Computed values

Na3H5O10S2 (space group P-1) by DFT-PBE => ΔH_f -1.4 eV/atom
SnRuLa (space group P4/nmm) by DFT-r2SCAN => ΔH_f -0.6 eV/atom
Mn2VO6 (space group P1) by r2SCAN+U => calculated density 4.84 g/cc, energy relative to competing phases 66 meV/atom
KLiWO4 (space group P63) by DFT-HSE06 => calculated band gap E_g 6.2 eV
VMnLi2O4 (space group Pc) by r2SCAN+U => cell volume per atom 11 Å3/atom
MnNiSe2 (space group R3m) by DFT-r2SCAN => ΔH_f -0.5 eV/atom
ZrLaN2I (space group Cmcm) by r2SCAN+rVV10 => cell volume per atom 22 Å3/atom
lithium yttrium tungstate (space group C2/c) by DFT-HSE06 => calculated band gap E_g 6.1 eV
NbHfLuO6 (space group P-1) by r2SCAN+rVV10 => cell volume per atom 12 Å3/atom
CuK2O3 (space group Immm) by DFT-r2SCAN => cell volume per atom 16 Å3/atom
FeBa4O5 (space group Immm) by r2SCAN+U => net magnetic moment μ 0.0 Bohr magnetons per atom
NbLiN2 (space group R-3m) by r2SCAN+rVV10 => calculated density 5.15 g/cc, energy relative to competing phases 26 meV/atom, cohesive energy E_c 5.64 eV/atom
double perovskite CuBiCs2Br6 by DFT-r2SCAN => ΔH_f -1.3 eV/atom
K3BP2 (space group C2/c) by DFT-PBE => calculated density 1.77 g/cc, energy relative to competing phases -71 meV/atom, cohesive energy E_c 3.05 eV/atom [experimental value: K3BP2 (monoclinic): density = 1.802 g/cm³ (single crystal, X-ray density)]
Rh2Ga2Ba2F3 (space group P4/nmm) by DFT-r2SCAN => net magnetic moment μ 0.0 Bohr magnetons per atom
lead hexafluorozirconate (space group Cmme) by DFT-PBE => cell volume per atom 15 Å3/atom
ZrNiF6 (space group Fm-3m) by DFT-r2SCAN => cell volume per atom 16 Å3/atom
ZnRh2Co (space group Fm-3m) by DFT-r2SCAN => calculated density 10.40 g/cc, energy relative to competing phases 8 meV/atom, cohesive energy E_c 4.48 eV/atom, N(E_F) 0.80 per eV per atom
CaBr2·6H2O (space group P321) by r2SCAN+D3 => ΔH_f -1.3 eV/atom [experimental value: formation enthalpy = -597.2 kcal/mol for CaBr2(H2O)6 (298 K)]
SrCaHf2O6 (space group R3) by PBE0 => net magnetic moment μ 0.0 Bohr magnetons per atom
delafossite CuGaO2 (space group R-3m), against: water by DD-RSH-CAM => calculated E_g (DD-RSH-CAM) 3.23 eV [experimental value: band gap = 2.55 eV (powder, optical absorption)]
GeAs2S5 (space group P21) by r2SCAN+D4 => net magnetic moment μ 0.0 Bohr magnetons per atom
Ni5Lu (space group P6/mmm) by DFT-PBE => cell volume per atom 13 Å3/atom [experimental value: volume = 13.39 Å³/atom (diffraction)]
Ga3Fe6Co3O16 (space group Pm) by r2SCAN+U => largest atomic magnetic moment 3.97 μ_B, saturation magnetization 0.32 T, magnetic energy difference ΔE = E_other − E_FM (lowest-energy other order) -149 meV per magnetic atom